Calculated properties

Within r²SCAN, Cr2Be3Si (P63/mmc) (no spin) is found to have a bulk modulus of 205 GPa. Within r2SCAN+rVV10, Rb2MnF5 (P4/mmm) is found to have a bulk modulus of 27 GPa. Within r²SCAN, Lu3Mg2ZnGa3 (Amm2) is found to have a bulk modulus of 74 GPa. Within r²SCAN, Li3Sc3Nb2C4 (R-3m) is found to have a bulk modulus of 58 GPa. Within PBE, PdO2 (Pnnm) is found to have a bulk modulus of 177 GPa. Within r²SCAN, PdIn2Te4 (I4/m) is found to have a bulk modulus of 21 GPa. Within PBE, VIr2 (Immm) is found to have a bulk modulus of 299 GPa. TiV3Al2C2 (P3m1) was studied in r²SCAN, where its bulk modulus equals 175 GPa. Within r²SCAN, GdTaOs2 (Fm-3m) is found to have a bulk modulus of 211 GPa. Ta5Co3Sn4 (P-43m) was studied in r²SCAN, where its bulk modulus equals 150 GPa. NaYSe2 (R-3m) was studied in r²SCAN, where its bulk modulus equals 42 GPa. YHg (Pm-3m) (nonmagnetic calculation) was studied in r²SCAN, where its bulk modulus equals 73 GPa. Within r2SCAN+U, FeO(OH) (P21/c) is found to have a bulk modulus of 171 GPa. Experiment gives FeO(OH) (Pnma) a bulk modulus of 112.3 GPa (powder, energy-dispersive XRD in a multi-anvil press to 7.5 GPa). Within r²SCAN, LaYIr4 (F-43m) is found to have a bulk modulus of 198 GPa. U4O9 (Pm-3m) was studied in r2SCAN+U, where its bulk modulus equals 232 GPa. rock salt CoO (Fm-3m) was studied in r2SCAN+U, where its bulk modulus equals 194 GPa. When CoO (Fm-3m) is measured, the bulk modulus is 185.6 GPa (rock salt, single crystal, 300 K, adiabatic, Hill average, resonance). Ti5CrSb2 (I4/mcm) was studied in r²SCAN, where its bulk modulus equals 115 GPa. Na2Cr2CP2 (I4/mmm) was studied in r2SCAN+rVV10, where its bulk modulus equals 76 GPa. Within r²SCAN, KHg2TaF6 (Fm-3m) is found to have a bulk modulus of 16 GPa. ErRh2Si (Cmcm) was studied in PBE, where its bulk modulus equals 148 GPa. PaFe2P2 (I4/mmm) was studied in r²SCAN, where its bulk modulus equals 214 GPa. Within PBE, BeP2N4 (I-42d) is found to have a bulk modulus of 239 GPa. RbCd4As3 (R-3m) was studied in r²SCAN, where its bulk modulus equals 39 GPa. Na3TeF7 (Cm) was studied in r2SCAN+rVV10, where its bulk modulus equals 40 GPa. Hf2Zr2In (P21/m) was studied in r²SCAN, where its bulk modulus equals 104 GPa. Within r2SCAN+rVV10, La2FeO2Cl4 (P-4m2) is found to have a bulk modulus of 48 GPa. cubic perovskite BaZrO3 was studied in PBE, where its bulk modulus equals 150 GPa. InGeTe3 (R-3) was studied in r2SCAN+rVV10, where its bulk modulus equals 27 GPa. RbCu4As2 (R-3m) (no spin) was studied in r²SCAN, where its bulk modulus equals 61 GPa. Within r²SCAN, Ca2HgTeO6 (P21) (no spin) is found to have a bulk modulus of 128 GPa. NdHfN2 (R-3m) was studied in PBE, where its bulk modulus equals 195 GPa. Within r²SCAN, GdPtZn2 (I4/mmm) is found to have a bulk modulus of 116 GPa.